First-principles data

HSE06@PBE predicts that MgInAlO4 [Imma] (-2% [001] uniaxial strain) has a calculated band gap of 4.26 eV. HSE06 predicts that Ga3AlAs2Bi2 [Cm] (on the lattice of Ga3AlAs2Sb2) (remark: doubtful: the step to a band edge, which was taken from another method's bands, may not hold here) has a calculated band gap of 0.00 eV. GW (G0W0 from PBEsol) predicts that rock salt lead telluride [Fm-3m] has a calculated band gap of 1.05 eV. Experimentally, it has a band gap of 0.31 eV (cubic, 298 K). HSE06@PBE gives ordered Sn0.5Si0.5O2 [F222] ((001) biaxial strain, ε∥ = -3%, ε⊥ = 0) a calculated band gap of 4.22 eV. r2SCAN+rVV10 gives thulium antimonide (TmSb) [Fm-3m] a calculated band gap of 0.00 eV. GW (G0W0 from PBE) predicts that sphalerite (zinc sulfide) (+3.6% shear, axes [001] and [110]) has a calculated band gap of 3.25 eV. As measured, unstrained ZnS (sphalerite, F-43m) has a band gap of 3.6 eV (at Γ). PBE0@PBE gives HfZrO4 [Pc] a calculated band gap of 6.43 eV. GFN1-xTB (tight binding) gives Ge9Si5 [R3m] a calculated band gap of 0.20 eV. HSE06 predicts that Al2NP [P3m1] has a calculated band gap of 0.24 eV. HSE06@PBE gives moschelite (mercurous iodide) a calculated band gap of 2.18 eV. Experimentally, HgI (I4/mmm) has a band gap of 2.37 eV (at 300 K, by optical absorption, on a single crystal). PBE gives MnFe4Pd2Ni3 [P4mm] (+1.5% [100] uniaxial strain) a calculated band gap of 0.00 eV. PBEsol predicts that NbNiSi4 [Amm2] (external pressure of 4 GPa) has a calculated band gap of 0.00 eV. PBE gives RuPtNi2Ge4 [Pm] a calculated band gap of 0.00 eV. HSE06@PBE gives B2 cesium iodide (external pressure of 3 GPa) a calculated band gap of 4.83 eV. When CsI (Pm-3m) at ambient pressure is measured, the band gap is 6.2 eV. HSE06@PBE gives SnHfO4 [Pnc2] a calculated band gap of 4.79 eV. RPBE gives chalcopyrite copper gallium diselenide a calculated band gap of 0.00 eV. Experimentally, CuGaSe2 (I-42d) has a band gap of 1.7 eV (chalcopyrite, direct). r2SCAN gives scandium niobate (ScNbO4) [P-4m2] (external pressure of 16 GPa) a calculated band gap of 2.27 eV. In the lab, ScNbO4 (monoclinic wolframite-type, P2/c) at ambient pressure shows a band gap of 4.8 eV (powder, UV-vis diffuse reflectance). LDA predicts that ordered Ga0.2Sc0.6Al0.2N [Cm] has a calculated band gap of 0.71 eV. r2SCAN predicts that YInGa2O6 [P-3m1] (in the ScInGa2O6 lattice) has a calculated band gap of 2.96 eV. vdW-DF2 predicts that rock salt lanthanum antimonide (biaxially strained by -2% in the (001) plane) has a calculated band gap of 0.00 eV. In experiments on unstrained LaSb (NaCl type, Fm-3m), the band gap is 0 eV (a metal, no gap). SCAN predicts that Ca2CdH6 [I4/mmm] has a calculated band gap of 0.26 eV. LDA predicts that TaAlF5 [Immm] has a calculated band gap of 0.00 eV. HSEsol predicts that ordered PbSe0.875Te0.125 [C2/m] ((100) biaxial strain, ε∥ = +2%, ε⊥ = 0) has a calculated band gap of 0.75 eV. HSE03 predicts that TlGaPAs [Pmm2] has a calculated band gap of 0.00 eV. HSE06@PBE gives ordered InCl0.5I0.5 [Amm2] a calculated band gap of 1.37 eV. HSE03 gives BaAg2ZrTe4 [Cmm2] (+2% [100] uniaxial strain) a calculated band gap of 1.75 eV. PBEsol gives zinc pyroarsenate (Zn2As2O7) [C2/m] a calculated band gap of 1.60 eV. PBEsol gives ScIn2AlO6 [R3] (42% unlike-species pairs, R3 ordering) a calculated band gap of 2.87 eV. GW (G0W0 from PBE) predicts that cubic perovskite strontium stannate has a calculated band gap of 3.06 eV. When SrSnO3 (perovskite, Pnma) is measured, the optical gap is 4.06 eV. r2SCAN gives ordered Zr0.25Ti0.75Si0.75Ge0.25 [Pm] (biaxially strained by -1.2% in the (001) plane) a calculated band gap of 0.00 eV. r2SCAN+D3(BJ) gives ordered HgS0.5Te0.5 [P3m1] (in the Cd2STe lattice) a calculated band gap of 0.00 eV. GFN1-xTB (tight binding) predicts that GeSi7C8 [P3m1] (+2% uniaxial strain along [0001], other dimensions held) has a calculated band gap of 2.46 eV.